Calculated properties

Crystal & Space group & System & Theory & Remark & Result & experiment \\
\hline
YAlO3 & Imma & -2.25% uniaxial strain along [100] & r2SCAN & - & m$_e$* 0.79 m0 & - \\
MoCrO$_6$ & - & sheet, strained +1% along both in-plane axes & r2SCAN & - & average nearest-neighbour interatomic distance 1.704 Å; thickness between the outermost atoms 5.969 Å; smallest first-neighbour distance of chromium 1.578 Å; maximum first-shell bond length around chromium 1.597 Å & - \\
WInAl$_5$O$_{12}$ & P1, No. 1 & - & PBEsol & doubtful & orientationally averaged effective hole mass (harmonic average) 3.232 m0 & - \\
Rb2Pt3S4 & Fmmm & - & SevenNet-0 (machine-learned potential) & - & formation enthalpy -0.73 eV/atom & - \\
HgCdSeTe & R3m, No. 160 & -0.5% [0001] uniaxial strain & PET-OMAD-S (machine-learned potential) & - & volume 31.4 Å3/atom & - \\
Ge7C & C2/m & +0.75% biaxial strain in the (001) plane & PET-OMAD-S (machine-learned potential) & - & E$_{strained}$ − E$_{unstrained}$ 1.044 meV atom⁻¹; mean in-plane stress (negative in compression) 1.193 GPa & - \\
Ag3CdNiSe4 & P-43m & no spin & RPBE & - & mean density of states in a window of roughly ±0.4 eV centred on E$_F$ 0.858 states/eV per atom & - \\
ZrWSe8 & P422 & - & PBE & - & ρ 6.388 g/cm^3; average nearest-neighbour interatomic distance 2.589 Å; unit-cell parameter a 5.985 Å; c 6.580 Å; average of the 5 shortest interatomic distances from the Se site 2.818 Å & - \\
In$_3$PAsSb & Imm2, No. 44 & - & revPBE+D3(BJ) & - & formation enthalpy -0.06 eV/atom & - \\
MoW$_3$Si$_8$ & P2/m, No. 10 & - & PBE & - & mean density of states in a window of roughly ±0.4 eV centred on E$_F$ 0.133 states/eV per atom & - \\
FeRuBi$_2$O$_6$ & C2/m, No. 12 & at p = 4.5 GPa & AM05 & - & mean density of states in a window of roughly ±0.2 eV centred on E$_F$ 0.644 states/eV per atom; spin polarization near E$_F$ -27.67 %; largest local spin magnetic moment μ$_{spin}$ 2.810 μ_B & - \\
orthorhombic ZnGeN2 & Pna21 & -1.5% biaxial strain in the (001) plane & PET-OMAD-S (machine-learned potential) & - & E$_{strained}$ − E$_{unstrained}$ 6.415 meV atom⁻¹; mean in-plane stress (negative in compression) -6.169 GPa & - \\
Hf$_4$ZrN$_5$ & R$\bar{3}$m, No. 166 & - & AM05 & - & mean density of states in a window of roughly ±0.2 eV centred on E$_F$ 0.305 states/eV per atom & - \\
beta-tridymite SiO$_2$ & - & - & PET-OMAD-S (machine-learned potential) & - & volume 17.1 Å3/atom & volume = 15.23 Å³/atom (diffraction) \\
CaTiO3 & Pm-3m & on the lattice of SrTiO3 & optB88-vdW & - & modulus of rigidity (Hill average) 95.49 GPa; Young's modulus (Voigt–Reuss–Hill average) 236.6 GPa; C11 286.0 GPa; C12 83.40 GPa; C44 91.80 GPa & CaTiO3 (perovskite, Pnma): shear modulus = 104 GPa (isotropic aggregate value) \\
Na$_3$OI & Pm$\bar{3}$m, No. 221 & biaxially strained by -2.4% in the (001) plane & LDA & - & volume 18.7 Å3/atom & - \\
zinc-blende MgSe & F-43m & - & PBEsol & - & volume 26.2 Å3/atom & - \\
Pb$_3$SnTe$_4$ & R3m, No. 160 & - & optB88-vdW & - & volume 36.6 Å3/atom & - \\
W$_2$SeTe$_3$ & Pm, No. 6 & +3% [010] uniaxial strain & r2SCAN+D3(BJ) & - & volume 25.1 Å3/atom & - \\
In$_4$Ni$_3$Au & P3m1, No. 156 & - & PBEsol & - & mean density of states in a window of roughly ±0.2 eV centred on E$_F$ 0.667 states/eV per atom & - \\
MnAlO3 & P-1 & - & SevenNet-l3i5 (machine-learned potential) & - & volume 9.8 Å3/atom & - \\
HfO$_2$ & P3$_2$21, No. 154 & - & PBEsol & - & average nearest-neighbour interatomic distance 1.936 Å; unit-cell parameter a 6.125 Å; c 6.722 Å; average of the 4 shortest interatomic distances from the Hf site 1.936 Å & - \\
SnO2 & P3221 & - & PBE & - & minimum optical phonon frequency ω$_{min}$ at the Γ point (imaginary modes negative) 94.30 1/cm; ⟨ε$_∞$⟩ 3.651; static refractive index n(0) averaged over directions 1.911 & SnO2 (P42/mnm): electronic permittivity = 4.1 (approximate value); SnO2 (rutile, P42/mnm): refractive index = 2.006 \\
Cu$_3$NiCo$_2$ & P$\bar{3}$m1, No. 164 & - & PBE & - & formation enthalpy 0.05 eV/atom & - \\
Co$_2$TiAs$_{12}$ & C2/c, No. 15 & - & PBE & - & largest local spin magnetic moment μ$_{spin}$ 0.000 μ_B & - \\
AuIrLi & Imma, No. 74 & -2.4% [100] uniaxial strain & PBEsol & - & maximum first-shell bond length around iridium 2.674 Å; average lateral strain 0.743 % & - \\
V$_2$TaN$_3$ & P$\bar{6}$m2, No. 187 & - & RPBE & doubtful & mean density of states in a window of roughly ±0.2 eV centred on E$_F$ 0.123 states/eV per atom & - \\
BaH2 & Pnma & - & PBE & - & volume 18.5 Å3/atom & volume = 18.54 Å³/atom (diffraction) \\
Ca3BeF8 & Cmmm & - & PBE & - & ρ 3.023 g/cm^3; average nearest-neighbour interatomic distance 2.065 Å; unit-cell parameter a 6.872 Å; unit-cell parameter b 10.62 Å; c 4.234 Å; average of the 8 shortest interatomic distances from the Be site 2.150 Å & - \\
SnSi2Ge3 & Cc & +0.75% biaxial strain in the (001) plane & PET-MAD-S 1.6 (machine-learned potential) & - & volume 23.8 Å3/atom & - \\
Ti$_2$S$_3$Se & - & sheet, +1% uniaxial strain along the shortest lattice vector & GFN1-xTB (tight binding) & - & calculated electronic band gap 0.53 eV & - \\
WSe3 & P6/mmm & - & r2SCAN & doubtful: it includes the strain energy of another functional's geometry & energy relative to the P4/ncc phase 300.4 meV atom⁻¹ & - \\